[DFT-HSE06] YLa3O6 (P-6m2, #187), Y_{La}^0 (site 2 of 3), 30-site supercell: calculated widest gap near the Fermi level = 2.916 eV, calculated gap between filled and empty levels = 2.916 eV
[DFT-r2SCAN] RhRuSr2O6 (R-3, #148), V_{O}^0, 30-site supercell: calculated widest gap near the Fermi level = 0.248 eV, calculated gap between filled and empty levels = 0.248 eV
[DFT-PBEsol] tetragonal scheelite BiVO4 (I41/a), Cd substituting for V, 1 in 4 (remark: doubtful: the moment doesn't fit the electron count, so bands are partly filled on this k-mesh): calculated widest gap near the Fermi level = 0.666 eV, calculated gap between filled and empty levels = 0.000 eV
[r2SCAN+rVV10] ZrPbTl2S4 (C2/c, #15), Br_{S} (1-fold site), with 12.5% bromine: calculated widest gap near the Fermi level = 1.248 eV, calculated gap between filled and empty levels = 0.000 eV
[r2SCAN+D3(BJ)] RuSe2 (ruthenium diselenide) (C2/m, #12), Ta_{Ru}, 1/12 substitution: calculated widest gap near the Fermi level = 0.234 eV, calculated gap between filled and empty levels = 0.000 eV; vs lab value: undoped RuSe2 (Pa-3): band gap = 0.9 eV
[DFT-HSE06] Zn3Hg2Se5 (Cm, #8), Zn_{Hg}^0, 30-site supercell: calculated widest gap near the Fermi level = 1.214 eV, calculated gap between filled and empty levels = 1.214 eV
[DFT-PBEsol] TaInNi2O6 (R3, #146), N_{O} (site 1 of 2), 1/24 substitution (remark: doubtful): calculated widest gap near the Fermi level = 0.321 eV
[HSE06+D3(BJ)] Bi4As2S3 (P-3m1): calculated widest gap near the Fermi level = 0.888 eV, calculated gap between filled and empty levels = 0.888 eV
[r2SCAN+rVV10] Cu2InAlTe4 (I-42m): calculated widest gap near the Fermi level = 0.615 eV, calculated gap between filled and empty levels = 0.615 eV
[DFT-PBEsol] TlAgLi2Cl6 (R3, #146), Ge_{Tl}, 1/4 substitution: calculated widest gap near the Fermi level = 2.393 eV, calculated gap between filled and empty levels = 0.000 eV
[DFT-r2SCAN] CoB2SnO6 (R-3, #148), P_{O}, 1/18 substitution: calculated widest gap near the Fermi level = 0.820 eV, calculated gap between filled and empty levels = 0.820 eV
[DFT-r2SCAN] V3Ba2O9 (P21, #4), K_{Ba} (10-fold site), 1/4 substitution: calculated widest gap near the Fermi level = 1.342 eV, calculated gap between filled and empty levels = 0.223 eV
[DD-r2SCANH] RbIO3 (Pmn21), P substituting for O (2-fold site), 1 in 24 (remark: doubtful): calculated widest gap near the Fermi level = 3.166 eV; vs lab value: undoped RbIO3 (R3m): optical gap = 4.0 eV (at an unstated temperature)
[DFT-PBEsol] LiHSe (Cc), As substituting for Se, 1 in 24 (remark: doubtful: this method may have relaxed the cell to another structure than the given one): calculated widest gap near the Fermi level = 1.774 eV, calculated gap between filled and empty levels = 0.570 eV
[MN12-SX] delafossite CuAlO2 (R-3m): calculated widest gap near the Fermi level = 3.699 eV, calculated gap between filled and empty levels = 3.699 eV
[DFT-HSE06] stannite CdCu2SiTe4, Cr_{Cd}, 1/4 substitution (remark: doubtful): calculated widest gap near the Fermi level = 0.655 eV